GFN1-xTB (tight binding) run on 2H-WSe2 (space group P63/mmc), +3% shear strain between [1-100] and [0001] finished: calculated band-gap energy = 1.34 eV; vs experiment: unstrained WSe2 (2H, P63/mmc): band gap 1.2 eV
HSE06 run on GeBiSbTe4, sheet finished: calculated band-gap energy = 0.60 eV
PBE run on Co3Au (space group Pm-3m), +1.5% uniaxial strain along [111] finished: total magnetic moment per atom = 1.30 μB/atom
PBE run on cubic perovskite PbSnO3 (space group No. 221) finished: bulk modulus K = 146 GPa
r2SCAN run on B2NSb (space group Cm) finished: density of states within about 0.2 eV of the Fermi energy = 0.247 states/eV per atom, average Fermi velocity = 7.240 10⁵ m/s
PW91 run on W2Te3S, sheet (remark: doubtful) finished: E_vac − E_CBM = 3.52 eV
PBEsol run on Fe2InO4 (space group No. 166), ferromagnetic finished: highest spin magnetic moment among all atomic sites = 3.812 μ_B
LDA run on Hf4CN3 (space group No. 221), (001) plane strained biaxially by -1% finished: calculated band-gap energy = 0.00 eV
PET-MAD-S 1.6 (machine-learned potential) run on Co3NiSi8 (space group No. 65), +3% uniaxial deformation along [100] finished: volume per atom = 12.7 Å³/atom
optB88-vdW run on ordered W0.5Mo0.5Te2 (space group No. 187), (0001) plane strained biaxially by +1% finished: average electron effective mass = 0.83 m_e
PBE+D3(BJ) run on NbMoSe4 (space group No. 187) finished: a = 3.350 angstrom, lattice parameter c = 12.61 angstrom, volumetric mass density = 6.841 g/cc, average nearest-neighbor distance ⟨d_NN⟩ = 2.561 angstrom
LDA run on Heusler TiCo2Sn (space group Fm-3m), at 4.5 GPa (remark: doubtful: the average over energy may be far from the value at the Fermi level itself, and can even change the other way) finished: spin polarization P close to the Fermi level = -6.54 %
PBE run on Ba2ZrPbO6 (space group No. 225), (111) plane strained biaxially by -2% finished: elastic strain energy = 10.01 meV per atom, average in-plane stress (tensile positive) = -5.148 GPa
PET-OMAD-S (machine-learned potential) run on ordered AuAsS1.5Te0.5Se (space group No. 8) finished: lowest optical phonon frequency at Γ (imaginary shown as negative) = 12.05 1/cm
PBE run on Ag3CuIn4 (space group No. 25), (001) plane strained biaxially by +1.5% finished: density of states within about 0.2 eV of the Fermi energy = 0.381 states/eV per atom
r2SCAN run on ordered Hg0.5Zn0.5S (space group No. 186), shear strain of +6.75% between the [1-100] and [0001] directions finished: harmonic average of the effective mass of holes over crystal directions = 0.290 m_e, elastic strain energy = 6.497 meV per atom, shearing stress (τ) = 1.364 GPa
PBE run on ZrWB4 (space group P-6m2) finished: formation energy per atom = -0.50 eV per atom
GFN1-xTB (tight binding) run on ordered WS0.75Se1.25 (space group No. 156), (0001) plane strained biaxially by -2% finished: calculated minimum direct energy gap = 1.897 eV
PBE run on MoO3, 2D sheet, strained +0.8% along both in-plane axes finished: valence band maximum below the vacuum level = 8.55 eV
LAK run on Fe3GaN (space group Pm-3m) (remark: doubtful: a missing or small moment may come from starting with too little spin, or none) finished: volume per atom = 10.5 Å³/atom
PBE+D3(BJ) run on Ni3TeP3Cl3 (space group No. 146), +1.6% uniaxial deformation along [0001] finished: a = 5.797 angstrom, lattice parameter c = 20.41 angstrom, volumetric mass density = 4.218 g/cc, average nearest-neighbor distance ⟨d_NN⟩ = 2.256 angstrom, minimum first-shell distance around Ni = 2.123 angstrom, d_max from Ni to its first coordination shell = 2.411 angstrom
GFN1-xTB (tight binding) run on ordered Ge0.375Si0.625 (space group No. 35), +0.8% uniaxial deformation along [010] finished: volume per atom = 22.9 Å³/atom
PET-OMat-S (machine-learned potential) run on ordered Co2Hf0.5Zr0.5Si2 (space group No. 12) (remark: without LO-TO splitting) finished: ω_max(Γ) = 498 1/cm
PET-OMAD-S+D3(BJ) (machine-learned potential) run on BaCl2 (space group No. 164) finished: volume per atom = 34.9 Å³/atom; vs experiment: BaCl2 (Fm-3m): volume 32.95 Å³/atom (diffraction)